DFT results

ScZr8 (P6/mmm, no. 191); MACE-MPA-0 (machine-learned potential); E_form 0.01 eV per atom
Cs2Se5 (C2/m, no. 12); PBEsol; atomic volume 32.6 Å³/atom
BaCF (C2/m, no. 12), sheared by +4.5% between the [100] and [010] axes; r²SCAN; effective mass of electrons 0.88 mₑ
ordered TiSSe0.75Te0.25 (P3m1, no. 156); LDA; atomic volume 19.2 Å³/atom
FeNi3 (I4/mmm, no. 139); PBEsol; orbital moment m_orb of the most strongly magnetic element 0.057 Bohr magnetons
Ti5Co6Ni (Immm, no. 71); MACE-MPA-0 (machine-learned potential); lowest optical phonon frequency at Γ (imaginary shown as negative) 101.0 1/cm
Pb2FeMoO6 (P4/mmm, no. 123); r²SCAN (remark: doubtful); magnetization M 0.40 μB per atom
SnMnCrO6 (P312, no. 149); SCAN+rVV10; magnetization M 0.56 μB per atom
Ga2Se3 (P61, no. 169), constrained to the Ga2S3 lattice; HSE06; average distance from each atom to its closest neighbor 2.341 Å; average distance from the Se site to its first coordination shell 2.381 Å
Ge6H12N3OP (R3m); r²SCAN+rVV10; E_form -0.02 eV per atom
c-Hf3N4, uniaxial strain ∥ [111]: +2.4%; HSE06; a-axis length 6.724 Å; mass density 12.93 g cm⁻³; average distance from each atom to its closest neighbor 2.188 Å; shortest center-to-vertex distance in the Hf coordination polyhedron 2.188 Å; longest Hf–neighbour distance in the first coordination sphere 2.532 Å; mean transverse strain ε_trans -0.558 %; vs experiment: unstrained Hf3N4 (I-43d): a = 6.701 Å (powder X-ray diffraction); unstrained Hf3N4 (cubic (c-Hf3N4), I-43d): density 13.06 g/cm³
GeC (P3m1, no. 156); GFN1-xTB (tight binding) (remark: doubtful: it relaxed to a cell whose proportions differ from the given one's by over 8%); atomic volume 13.2 Å³/atom
alpha-Mg2C3, +1% isotropic strain within the (001) plane; HSE06; theoretical bandgap energy 2.33 eV
CdSnZn2Te4 (Ama2, no. 40); SevenNet-l3i5 (machine-learned potential); bulk modulus K 31 GPa
MnAu5 (Pmmn), -1.2% biaxial strain in the (100) plane; PBEsol; a-axis length 3.961 Å; b lattice parameter 8.662 Å; unit-cell parameter c 5.773 Å; mass density 17.43 g cm⁻³; average distance from each atom to its closest neighbor 2.815 Å; shortest center-to-vertex distance in the Mn coordination polyhedron 2.815 Å
TaNb2W4Cu (R-3m, no. 166); BLYP; N(E) within ~0.2 eV of EF 0.560 states/eV per atom
NiAuSn8 (C222, no. 21), -2% isotropic strain within the (001) plane; PBEsol; N(E) within ~0.2 eV of EF 0.385 states/eV per atom; half-trace of the in-plane stress tensor (compression negative) -3.205 GPa
ZnSiPSb (Cc); LDA; theoretical bandgap energy 0.82 eV
Li2CrBr4 (C2/m, no. 12), constrained to the Li2CrCl4 lattice; PBEsol; magnetization M 0.00 μB per atom
SrAuAs (P63/mmc); r²SCAN; mass density 8.020 g cm⁻³; average distance from each atom to its closest neighbor 2.846 Å; a-axis length 4.487 Å; unit-cell parameter c 8.537 Å; average distance from the As site to its 3 nearest neighbors 2.591 Å
Pd2Fe2Co3 (R3m, no. 160); r²SCAN; N(E) within ~0.2 eV of EF 0.827 states/eV per atom; spin polarisation in the vicinity of the Fermi level -66.02 %; largest atomic spin magnetic moment 3.128 Bohr magnetons
Rb2SCl4 (I4/mmm, no. 139); HSE06; mass density 2.420 g cm⁻³; average distance from each atom to its closest neighbor 2.647 Å; a-axis length 7.302 Å; unit-cell parameter c 8.873 Å; average distance from the Cl site to its first coordination shell 2.341 Å
WZnAl2 (I-4m2, no. 119); SevenNet-0 (machine-learned potential); atomic volume 14.7 Å³/atom
Hf2Ag2ZnF14 (C2/m); r²SCAN; effective mass of electrons 1.68 mₑ
IrGe2 (Fm-3m, no. 225); sX-LDA; theoretical bandgap energy 0.00 eV
LiLu2NbO6 (P21/c), +0.8% biaxial strain in the (010) plane; HSE06; effective mass of electrons 1.30 mₑ
MoVPt2Te8 (P2); r²SCAN+rVV10 (remark: doubtful); magnetization M 0.04 μB per atom
Hf5Cr (Cmmm, no. 65); SevenNet-0 (machine-learned potential) (remark: doubtful: it relaxed to a cell whose proportions differ from the given one's by over 8%); atomic volume 20.5 Å³/atom
Ca6HfS8 (Fm-3m), +1.5% uniaxial strain along [111]; r²SCAN; theoretical direct band gap 2.669 eV
CaRuCuSi2 (I-4m2, no. 119), -1.5% isotropic strain within the (001) plane; r²SCAN; atomic volume 16.1 Å³/atom
KGeBiI6 (P312, no. 149); PBEsol; atomic volume 43.3 Å³/atom
Cu2ZnGeTe4 (Ama2); LDA (remark: doubtful: it includes the strain energy of another functional's geometry); E_form -0.12 eV per atom